Simulation summary

formula & symmetry & system & expt. & functional & remark & calculated band gap E$_g$ [eV] \\
\hline
ZnCd2Se2Te & P3m1 & (11-20) surface, 4.4 Å film & - & HSE06@PBE & - & 2.8 \\
wurtzite CdS & P63mc & (11-20) surface, 4.1 Å film & bulk CdS (wurtzite, P63mc): band gap = 2.5 eV & HSE06@PBE & - & 3.3 \\
InPd$_3$(111) surface & Pm-3m, #221 & d$_{slab}$ = 9.1 Å & - & WC & - & 0.0 \\
alpha-CsHF$_2$ & - & - & - & HSE06@PBE & - & 8.8 \\
NaLiGe2Si2N6 & Cm & - & - & PBE0@PBE & - & 5.5 \\
Cd$_2$SrBaNa$_4$Sb$_4$ & Pm, #6 & - & - & PBEsol & doubtful: the gap is so narrow that the bands may be crossed or inverted & 0.1 \\
Cu$_2$BaAs$_2$ & I4/mmm, #139 & - & - & PBEsol+D3 & - & 0.0 \\
HgCdSe$_2$(110) surface & Pmn2$_1$, #31 & d$_{slab}$ = 11.4 Å & - & HSE06 & - & 1.5 \\
GeSi2N4 & P21/m & (010) surface, 7.4 Å film & - & LDA & - & 1.0 \\
SnCdNa$_2$Te$_4$ & I-42m, #121 & - & - & HSE06@PBE & - & 0.8 \\
bridgmanite (MgSiO3) & Pnma & (001) surface, 4.8 Å film & bulk MgSiO3 (enstatite, Pbca): band gap = 8.8 eV (300 K, normal-incidence specular reflectance) & LDA & - & 3.4 \\
Ga3AlAs4 & P3m1 & - & Ga0.75Al0.25As (alloy, F-43m): band gap = 1.81 eV (film, 300 K, direct, reflectivity) & HSE06+D3(BJ) & - & 1.5 \\
Pd4Ni2SnGe2 & Pm & - & - & optB88-vdW & - & 0.0 \\
Ag & - & (0001)-oriented film, about 14 Å thick, with nickel in place of the outermost silver & - & PBE & - & 0.0 \\
Na$_4$H$_3$F(110) surface & P4/mmm, #123 & d$_{slab}$ = 9.6 Å & - & PBE & - & 3.4 \\
CdMgSeS & Cm, #8 & - & - & PBE+D3(BJ) & - & 1.6 \\
ilmenite CdTiO3 & R-3 & (10-11) surface, 13.0 Å film & CdTiO3 (R-3): band gap = 3.98 eV (film, 125.07 nm, UV-Vis transmission) & PBEsol & - & 2.8 \\
rock salt RbCl & Fm-3m, #225 & - & band gap = 8.3 eV & PBE0@PBE & - & 7.1 \\
BiTlS$_2$ & R-3m, #166 & - & band gap = 0.4 eV & LAK & - & 1.1 \\
Ni$_2$SbTe$_2$ & P6$_3$/mmc, #194 & two-dimensional crystal, 1-layer & - & rev-vdW-DF2 & - & 0.0 \\
SnSiO$_4$ & Cmmm, #65 & - & - & HSE06@PBE & - & 4.0 \\
cubic CsI(110) surface & - & d$_{slab}$ = 6.6 Å & bulk CsI (Pm-3m): band gap = 6.2 eV & HSE06@PBE & - & 4.3 \\
CoLiAs(100) surface & P4/nmm, #129 & d$_{slab}$ = 3.8 Å & - & PBE & - & 0.0 \\
PbZnPdRu(110) surface & P4mm, #99 & d$_{slab}$ = 11.4 Å & - & rev-vdW-DF2 & - & 0.0 \\
BiSbTe$_3$ & R3m, #160 & two-dimensional crystal, 3-layer-thick film & - & LDA & - & 0.3 \\
SnGe(10-10) surface & P-3m1, #164 & 3.8-Å-thick slab passivated with hydrogen & - & PBE & - & 0.4 \\
cubic TiSrO$_3$ & - & - & band gap = 3.2 eV (cubic perovskite) & B3LYP & - & 3.6 \\
Mo$_2$W$_2$Nb(010) surface & Fmmm, #69 & d$_{slab}$ = 4.5 Å & - & PBEsol & - & 0.0 \\
TiNbO4 & Cmmm & (010) surface, 3.4 Å film & - & r²SCAN & - & 0.0 \\
SrCaPb2Ti4O12 & I4/mmm & - & - & PBE & - & 1.9 \\
SnSrO$_2$(010) surface & P2$_1$/m, #11 & d$_{slab}$ = 8.9 Å & - & HSE06@PBE & - & 2.8 \\
Al$_2$Cu & Cmmm, #65 & - & Al2Cu (Al2Cu type, I4/mcm): band gap = 0 eV (a metal, no gap) & revPBE+D3(BJ) & - & 0.0 \\